Simulation summary

Q: What does DFT-PBEsol give for the (100) surface plane of Na2MgCl4 (sodium magnesium chloride) [Pbam, no. 55] (6.9 Å film)?
A: The ionization potential is 6.9 eV.

Task: estimate the DFT-PBE result for a (101)-oriented film of TiO2 (titanium oxide) (about 10 Å thick, with S for the outermost O).
Answer: electron affinity 5.6 eV

Q: What does PBE+D3(BJ) give for Pb substituting for Sb in SbBr3 [R-3] (1 in 8)?
A: The substitution energy is 0.1 eV.

Task: estimate the PBEsol+D3(BJ) result for GaAlS3 (gallium aluminum sulfide) [R-3, no. 148].
Answer: volume 17 Å³ per atom

Task: estimate the DFT-r2SCAN result for LaCu2Si2 (lanthanum copper silicide) [I4/mmm, no. 139].
Answer: lattice constant a 4.153 Å and lattice constant c 9.875 Å
Measurements on it find a = 4.152, c = 9.932 Å (ThCr2Si2 type, powder, 300 K, X-ray diffraction).

Task: estimate the DFT-PBEsol result for IrCo3Si4 [R3].
Answer: bulk modulus 247 GPa

Q: What does DFT-PBE give for the (010) surface plane of PdAuSn8 intermetallic [C222, no. 21] (17.6 Å film)?
A: The surface energy is 0.3 J/m².

Q: What does DFT-PBE give for SrCaPbTiO6 [I-4] (remark: doubtful: it includes the strain energy of another functional's geometry)?
A: The energy of mixing from Sr2PbTiO6 and Ca2PbTiO6 in the I4/m structure is -0.932 meV/atom.

Task: estimate the PBE+D3(BJ) result for a 2D sheet of InS (indium sulfide) [P63/mmc, no. 194] (3 layers).
Answer: electron affinity 4.8 eV

Task: estimate the DFT-PBE result for NiZnSn8 [C222].
Answer: density of states within about 0.2 eV of the Fermi level 0.499 states/eV per atom, shear modulus (Hill average) 15.30 GPa and Young's modulus (Hill average) 41.60 GPa

Q: What does r2SCAN+D3(BJ) give for a neutral Sb vacancy defect (VSb) (site 3 of 3) in BiSb3Te6 [Cm, no. 8] (30-atom cell)?
A: The mean outward shift of the defect site's first shell of neighbours is 0.040 Å and the largest shift of a host atom is 0.759 Å.

Task: estimate the PET-OMat-S (machine-learned potential) result for PbCrO4 (lead chromium oxide) [Cmmm, no. 65] (remark: without LO-TO splitting).
Answer: top optical phonon 656 cm⁻¹
When PbCrO4 (P21/c) is measured, the highest zone-centre phonon is 879 cm⁻¹ (295 K, Raman scattering).